HSE run on monoclinic Ge4La3Pd4 [C2/m, #12], substitutional As on the Ge site (5-fold site), 1 out of 12 (remark: doubtful: it includes the strain energy of another functional's geometry) finished: energy of substitution = -0.53 eV
r²SCAN run on purple plague (AuAl2) finished: atomic volume = 18.1 Å³ per atom; vs expt.: volume 18.00 Å³/atom (diffraction)
r²SCAN run on Zr3S2Se3Te [Cm] finished: calculated direct gap Eg,dir = 0.289 eV
HSE run on NSc2, thin (001)-oriented layer, approximately 7 Å thick, with Ga on the outermost Sc sites finished: electronic density of states near the Fermi level (within about 0.2 eV) = 0.151 states/eV per atom